Computed values

Mn2Co (space group P-3m1) / DFT (r2SCAN) / average volume per atom 12 Å³ per atom
Rb7Na3Er4(IO3)F21 (space group R3) / r2SCAN+rVV10 / average volume per atom 17 Å³ per atom
Cs3InSb2 (space group Pnma, #62) / r2SCAN+rVV10 / average volume per atom 44 Å³ per atom
Bi5In2O12 (space group C2/m, #12) / DFT (r2SCAN) / average volume per atom 14 Å³ per atom
Cu2O4Sr (space group Fmmm, #69) / HSE06+D3 / average volume per atom 13 Å³ per atom
B2Ir3La (space group P6/mmm, #191) / DFT (r2SCAN) / average volume per atom 14 Å³ per atom; vs measured: volume 13.82 Å³/atom (diffraction)
CaLa5 (space group P-3m1, #164) / DFT (r2SCAN) / average volume per atom 39 Å³ per atom
Al3CrN32Zr24 (space group Pm-3m, #221) / DFT (r2SCAN) / average volume per atom 12 Å³ per atom
AlCu3 (space group Pmmn, #59) / DFT (r2SCAN) / average volume per atom 12 Å³ per atom
AuIn3Li2Pd2Ti3 (space group Imm2, #44) / HSEsol / average volume per atom 17 Å³ per atom
Be2SiO4 (space group Pmn21) / DFT (r2SCAN) / average volume per atom 9 Å³ per atom; vs measured: Be2SiO4 (R-3): volume 8.85 Å³/atom (diffraction)
Sc6Se8Y (space group Fm-3m, #225) / DFT (r2SCAN) / average volume per atom 22 Å³ per atom
As4Cs3In6Sb2 (space group Immm, #71) / r2SCAN+rVV10 / average volume per atom 33 Å³ per atom
AlMoO3 (space group P-31m, #162) / DFT (r2SCAN) / average volume per atom 12 Å³ per atom
MgO6SrTe2 (space group Pnma, #62) / DFT (r2SCAN) / average volume per atom 17 Å³ per atom
GaHf2SbO8 (space group Immm) / DFT (r2SCAN) / average volume per atom 12 Å³ per atom
RuOBr2 (space group Immm) / vdW-DF-cx / average volume per atom 20 Å³ per atom
BeMnO3 (space group R-3c) / DFT (r2SCAN) / average volume per atom 8 Å³ per atom
HfTaTe (space group P4/nmm, #129), spin-unpolarized / r2SCAN+rVV10 / average volume per atom 23 Å³ per atom
Nb2SSi (space group P-6m2, #187) / DFT (PBEsol) / average volume per atom 16 Å³ per atom
Mn2NOs (space group P-6m2, #187) / OFR2 / average volume per atom 10 Å³ per atom
Ca2V2O7 (space group P21/c) / r2SCAN+U / average volume per atom 15 Å³ per atom
MgO32Si16 (space group P2/m, #10) / DFT (r2SCAN) / average volume per atom 17 Å³ per atom
Hf2ON2 (space group P-3c1) / DFT (r2SCAN) / average volume per atom 13 Å³ per atom